Simulation summary

PbHgMn in P4̄3m, cubic was studied in DFT-PBE, where its lattice constant a equals 6.653 angstrom.
ordered W₀.₅Mo₀.₅Te₂ in P3̄m1, trigonal was studied in DFT-PBEsol (remark: doubtful), where its direction-averaged hole mass mh (harmonic mean) equals 1.397 m0.
GaAl5As6 in Pmm2 was studied in HSE06@PBE, where its computed min. direct gap equals 2.071 eV.
Within DFT-PBEsol, Sn₄AgAu₂Cu in P2/m, monoclinic is found to have a mean density of states in a window of roughly ±0.2 eV centred on EF of 0.332 states/eV per atom.
When unstrained FeP (Pnma) is measured, the volume is 11.80 Å³/atom (diffraction). Within DFT-PBEsol, MnP-type FeP (biaxial ε∥ = +2%, (010) plane) is found to have an atomic volume of 11.2 Å³ per atom.
Ni₃Ru₃Fe₂ in Pmmm, orthorhombic (-1.2% strain applied along the [010] axis) was studied in DFT-PBEsol, where its mean density of states in a window of roughly ±0.2 eV centred on EF equals 1.088 states/eV per atom, its spin polarisation of the electronic states near the Fermi level equals 2.08 %, its largest atomic spin magnetic moment equals 2.356 μB, its elastic strain energy equals 1.184 meV atom⁻¹ and its σ (uniaxial, tension positive) equals -2.787 GPa.
Within DFT-PBEsol, a freestanding sheet of W₃S₄Se₂ (uniaxial strain of +1.5% parallel to the shortest primitive vector) is found to have an elastic strain energy of 2.666 meV atom⁻¹ and a uniaxial stress (tension positive) of 1.976 N/m.
Within PET-MAD-S 1.6 (machine-learned potential), SrPSe3 in P21/c (+1.5% biaxial strain in the (001) plane) is found to have an elastic strain energy of 1.574 meV atom⁻¹ and an average in-plane stress (tensile positive) of 0.592 GPa.
Within DFT-PBEsol, Ti3Mn3InP in Amm2 is found to have a density ρ of 6.973 g cm⁻³, a ⟨dNN⟩ of 2.494 angstrom, a lattice constant a of 4.307 angstrom, a lattice constant b of 8.245 angstrom, a unit-cell edge length c of 6.092 angstrom and an average of the 12 shortest interatomic distances from the P site of 2.708 angstrom.
Pt3Au in Pm-3m was studied in DFT-PBEsol, where its atomic volume equals 15.5 Å³ per atom.
delafossite ScCuO2 in R-3m was studied in DFT-PBEsol, where its ΔEf equals -2.55 eV atom⁻¹.
Experimentally, Ca3Al2N4 (C2/c) has a volume of 13.42 Å³/atom (293 K, diffraction). Within PET-OMat-S (machine-learned potential), Ca3Al2N4 in C2/c is found to have an atomic volume of 13.6 Å³ per atom.
HfN in P6₃/mmc, hexagonal was studied in DFT-PBEsol (remark: doubtful), where its average vF equals 4.986 10⁵ m/s.
Within DFT-PBE, Mn₂₃La₂Lu₄ in Imm2, orthorhombic is found to have an atomic volume of 14.9 Å³ per atom.
Within rev-vdW-DF2, BiSb₃Se₃Te₃ in R3m, rhombohedral (at 4.5 gigapascals) is found to have an atomic volume of 27.7 Å³ per atom.
Within revPBE, ordered Ge₁.₅Si₁.₅N₄ in Pm, monoclinic (at 6 gigapascals) is found to have a computed min. direct gap of 3.713 eV.
In experiments on InN (F-43m), the highest zone-centre phonon is 457 cm⁻¹ (film, Raman scattering). w-InN (biaxial ε∥ = -2.25%, (0001) plane) was studied in GFN1-xTB (tight binding) (remark: without LO-TO splitting), where its maximum zone-center phonon frequency (no LO-TO splitting) equals 443 cm⁻¹.
Within DFT (LDA), a freestanding sheet of WSeTe is found to have a direction-averaged hole mass mh (harmonic mean) of 0.529 m0.
Sc2GeSnO7 in Cm was studied in rigid-ion Morse (force field) (remark: doubtful: it relaxed to a cell whose proportions differ from the given one's by over 8%), where its atomic volume equals 13.9 Å³ per atom.
Within DFT-PBE, NaLaHf2O6 in P4/mmm is found to have a lattice constant a of 4.083 angstrom, a unit-cell edge length c of 8.288 angstrom, a density ρ of 7.390 g cm⁻³, a ⟨dNN⟩ of 2.209 angstrom, a minimum first-shell coordination distance d_min of Hf of 2.038 angstrom and a longest Hf–neighbour distance in the first coordination sphere of 2.106 angstrom.
BaLaAu10 in Pmmm was studied in DFT-PBE, where its computed band-gap energy equals 0.00 eV.
Zr₅CN₄ in C2/m, monoclinic (biaxial ε∥ = +3%, (001) plane) was studied in DFT-PBEsol, where its mean density of states in a window of roughly ±0.2 eV centred on EF equals 0.304 states/eV per atom and its average in-plane stress (tensile positive) equals 14.69 GPa.
Within DFT (LDA), ordered ZnS₀.₅Se₀.₅ in R3m, rhombohedral (at 3 gigapascals) is found to have a computed min. direct gap of 1.256 eV.
FeCoB in Ima2, orthorhombic (biaxial ε∥ = -1.6%, (001) plane) was studied in DFT-PBEsol (remark: doubtful), where its elastic strain energy equals 6.527 meV atom⁻¹.
ordered InP₀.₅As₀.₅ in P4̄m2, tetragonal (+2.4% biaxial strain parallel to (001), zero out-of-plane strain) was studied in DFT-PBEsol (remark: without LO-TO splitting), where its maximum zone-center phonon frequency (no LO-TO splitting) equals 274 cm⁻¹.
Within WC, TiHfSiGe in Pm, monoclinic is found to have a computed band-gap energy of 0.00 eV.
ordered InCl₀.₅I₀.₅ in Amm2, orthorhombic (uniaxially strained by +1.5% along [010], zero transverse strain) was studied in DFT (LDA), where its direction-averaged hole mass mh (harmonic mean) equals 0.267 m0, its elastic strain energy equals 0.676 meV atom⁻¹ and its σ (uniaxial, tension positive) equals 0.470 GPa.
NaH₂As₃O₉ in P1̄, triclinic (biaxial ε∥ = +1%, (001) plane) was studied in DFT-PBEsol, where its longest O–neighbour distance in the first coordination sphere equals 1.869 angstrom and its out-of-plane strain normal to (001) equals -0.785 %.
Within PW91, a freestanding sheet of FeOCl is found to have a work function φ of 6.41 eV.
When Mg (P63/mmc) is measured, the volume is 23.24 Å³/atom (diffraction). Mg in C2/m, monoclinic was studied in DFT-PBE, where its atomic volume equals 22.8 Å³ per atom.
Within DFT (LDA), WMoO₅ in I4mm, tetragonal (using the TiWO₅ cell parameters) is found to have a mean density of states in a window of roughly ±0.2 eV centred on EF of 0.379 states/eV per atom.
Within PET-OMat-S (machine-learned potential), W₂Ta₅C₇ in R3̄m, rhombohedral (biaxial ε∥ = +0.75%, (0001) plane) is found to have an atomic volume of 11.1 Å³ per atom.